Simulation summary

- CaB2SnO6 (R-3), at 8 GPa: PET-OMAD-S (machine-learned potential) cell volume per atom 10.3 Å³/atom [expt.: CaB2SnO6 (R-3) at ambient pressure: volume = 10.96 Å³/atom (diffraction)]
- MoSSe (P-6m2): PBE+D3(BJ) cell volume per atom 18.5 Å³/atom
- monoclinic VAl3O6 (#7): PBE+U cell volume per atom 9.3 Å³/atom
- trigonal ordered Sn0.375Ge0.625 (#156): GFN1-xTB (tight binding) cell volume per atom 27.5 Å³/atom